Computed values

Crystal & Symmetry & Case & Method & Mean atomic volume [Å³/atom] & experiment \\
\hline
B4PAsSb2 & Pmm2 & - & DFT (LDA) & 14.7 & - \\
ordered Ba2Sn0.5Si0.5O4 & Pm & - & DFT-PBEsol & 18.2 & - \\
Al3Cu3Pt2 & P-62m & - & DFT (r2SCAN) & 14.0 & - \\
AgBSe2 & I-42d & - & PET-OMAD-S (machine-learned potential) & 18.6 & - \\
Al2GaB2Sb5 & R3m & uniaxial [0001] strain of -1.5% & vdW-DF2 & 27.0 & - \\
ordered In2.5Ga0.5NBi2 & C2 & - & hybrid DFT (HSE06) & 26.8 & - \\
Ti5VAu2 & P-4m2 & - & PET-OMat-S (machine-learned potential) & 16.3 & - \\
PdCuP & F-43m & - & SCAN & 14.4 & - \\
NiRh2YB & P4/mmm & uniaxial [100] strain of +1% & DFT-PBEsol & 13.7 & - \\
ordered In0.5Al0.5P0.5Sb0.5 & P3m1 & - & BLYP & 29.8 & - \\
Ga2In2BAs5 & I-4m2 & uniaxial [110] strain of +1.5% & PET-OMAD-S (machine-learned potential) & 22.8 & - \\
Hg3SSe2 & C2/c & - & r2SCAN+rVV10 & 26.1 & - \\
Ta2AlC MAX phase & P63/mmc & - & hybrid DFT (HSE06) & 14.2 & - \\
ScN & P42/mnm & - & DFT (r2SCAN) & 14.8 & ScN (Fm-3m): volume = 11.39 Å³/atom (diffraction) \\
La3ZnIn2 & P4/mmm & - & PET-MAD-S 1.6 (machine-learned potential) & 28.8 & - \\
rocksalt yttrium antimonide & - & - & DFT (LDA) & 27.9 & volume = 29.28 Å³/atom (diffraction) \\